Simulation summary

Y2HfTiO7 [Cm, monoclinic], P = 5 GPa / DFT (r2SCAN) (remark: doubtful) / directionally averaged hole effective mass (harmonic mean): 6.160 m0
α-bismuth ferrite / DFT-PBEsol / maximum spin magnetic moment on a single atom: 3.389 Bohr magnetons; vs measured: ordered moment 3.7 μB (perovskite, for Fe, neutron diffraction)
Fe3Pt2Pd3Ag4 [P2/m] / EAM (force field) (remark: not the ground state) / cell volume per atom: 14.6 Å^3/atom
2H-tungsten diselenide [P6_3/mmc, hexagonal], P = 3 GPa / DFT-PBE / theoretical direct band gap: 1.639 eV; vs measured: WSe2 (P63/mmc): smallest direct gap 1.69 eV (as the energy of the A exciton, extrapolated to 0 K, by reflectance contrast spectroscopy, on a flake 20 nm thick)
yttrium orthoaluminate (YAlO3) [R-3c, rhombohedral], P = 2 GPa / HSE06@PBE / theoretical direct band gap: 7.090 eV
KBiHf2O6 [Pmm2, orthorhombic], uniaxial strain ε = +3% along [010] / DFT-PBE / theoretical electronic band gap: 3.08 eV
ordered Hf0.4Ti0.6N [R-3m, rhombohedral], uniaxial ε_[0001] = +2.4%, ε⊥ = 0 / PET-OMat-S (machine-learned potential) / strain energy Es: 7.877 meV/atom / uniaxial stress σ (positive in tension): 9.843 GPa
S [P3221], +3% uniaxial strain along [1-100] / GW (G0W0 from PBE) / theoretical electronic band gap: 2.93 eV; vs measured: unstrained S (Fddd): band gap 2.6 eV (300 K)
LiFeS2O8 [C2/m, monoclinic], -0.75% equibiaxial strain in (100) / DFT-PBEsol / magnetic moment: 0.42 μB/atom
Nb2AlC MAX phase, -0.8% equibiaxial strain in (11-20) / PET-OMAD-S (machine-learned potential) / cell volume per atom: 14.2 Å^3/atom
In2Al3NP4 [Cm], -1% biaxial strain in the (010) plane / DFT-PBEsol / cell volume per atom: 19.6 Å^3/atom
TaMo3C4 [Pm-3m] / AM05 / cell volume per atom: 10.3 Å^3/atom
MgCoO2 [P3m1, trigonal] / DFT-PBEsol / mass density: 4.121 g/cc / mean NN distance: 1.956 angstrom / unit-cell edge length a: 3.242 angstrom / c-axis lattice parameter: 5.102 angstrom / mean bond length between the Co site and its 4 nearest neighbours: 1.964 angstrom
MnCo6Ni5 [P3m1, trigonal] / DFT-PBE / cell volume per atom: 10.9 Å^3/atom
CaGa2 [P6_3/mmc, hexagonal], P = 1 GPa / DFT-PBE / unit-cell edge length a: 4.496 angstrom / c-axis lattice parameter: 7.306 angstrom / mass density: 4.662 g/cc / mean NN distance: 2.783 angstrom / minimum first-shell distance around Ca: 3.001 angstrom / maximum distance from Ca to its first-shell neighbors: 3.653 angstrom; vs measured: CaGa2 (P63/mmc) at ambient pressure: a = 4.471, c = 7.392 Å (Guinier powder XRD)
VRuSi [F-43m, cubic] / DFT-PBE / bulk modulus K: 182 GPa